Compound	Symmetry	Method	Result	measured
Ta$_2$WS$_6$	No. 12	r²SCAN	volume per atom 20.0 Å3/atom	-
In$_{31}$Bi$_{29}$O	No. 8	r²SCAN	computed energy band gap 0.00 eV	-
RbLiO	Pnma	HSE06	volume per atom 17.0 Å3/atom	volume = 17.11 Å³/atom (diffraction)
Tl$_2$MgO$_4$	No. 91	r²SCAN	volume per atom 13.7 Å3/atom	-